First-principles data

- Ga₄SiO₈ in C2/m: DFT (PBEsol) calculated E_g^dir 2.616 eV
- SrAlSiH in P3m1, on the lattice of SrAlGeH: PET-OMAD-S (machine-learned potential) elastic constant C44 40.87 GPa, Poisson's ratio ν_H in the Hill approximation 0.185, longitudinal sound velocity v_l (polycrystalline) 5.598 km s⁻¹, polycrystalline transverse sound velocity 3.480 km s⁻¹, elastic Debye temperature θ_D 430.1 K
- Ti3Co3Ge2Si in P-6: DFT (PBEsol) formation energy -0.7 eV atom⁻¹
- MoSSe, ultrathin sheet, +0.8% in-plane uniaxial strain perpendicular to the shortest lattice vector: HSE06@PBE (remark: doubtful) conduction band minimum below the vacuum level 3.9 eV
- indium lead telluride (InPbTe) in R3̄m, at 3 gigapascals: rev-vdW-DF2 ΔV/V_0 -9.167 %
- titanium tantalum silicide (TiTa₂Si₆) in C222: PET-MAD-S 1.6 (machine-learned potential) volume per atom 14 Å^3/atom
- 1T-hafnium diselenide in P3̄m1, -3% (0001) biaxial strain: optB86b-vdW calculated E_g 0.0 eV [experiment: unstrained HfSe2 (P-3m1): band gap = 1.13 eV]
- face-centered cubic platinum: DFT (PBEsol) elastic constant C44 83.74 GPa, Poisson's ratio ν_H in the Hill approximation 0.389, longitudinal sound velocity v_l (polycrystalline) 4.223 km s⁻¹, polycrystalline transverse sound velocity 1.802 km s⁻¹, elastic Debye temperature θ_D 245.9 K [experiment: C44 = 76 GPa (fcc), Poisson's ratio = 0.39 (fcc, 293 K), longitudinal speed of sound = 4.08 km/s (polycrystal), transverse speed of sound = 1.67 km/s (298 K), Debye temperature = 225 K (fcc, 298 K)]
- intermetallic MnPd in C2/m, at 12 gigapascals: SCAN net spin moment 0.0 Bohr magnetons per atom
- rock-salt HfN in Fm-3m: DFT-LDA volume per atom 11 Å^3/atom [experiment: volume = 11.53 Å³/atom (diffraction)]
- honeycomb sodium iridate, -4.5% (001) biaxial strain: DFT (PBE) electronic density of states near the Fermi level (within about 0.4 eV) 0.473 states/eV per atom, near-E_F spin polarization -46.16 %, largest local magnetic moment (spin contribution) 0.642 μ_B, strain energy 30.93 meV/atom, half-trace of the in-plane stress tensor (compression negative) -8.954 GPa [experiment: unstrained Na2IrO3 (C2/m): ordered moment = 0.22 μB (single crystal, for Ir, single-crystal neutron diffraction)]
- TiTaWSi6 in P2, -1.5% uniaxial strain along [001]: r2SCAN meta-GGA calculated E_g 0.0 eV
- Si3Se2O4 in C2: SCAN calculated E_g^dir 3.157 eV
- AuNiPdSn in P3m1: revPBE calculated E_g 0.0 eV
- tetragonal PbTiO3 in P4mm, -1.5% biaxial strain in the (100) plane: PBE0 calculated E_g 3.5 eV
- ordered Hg₀.₅Zn₀.₅Se₀.₅Te₀.₅ in R3m, +1.2% (0001) biaxial strain: r2SCAN0+D4 calculated E_g^dir 1.253 eV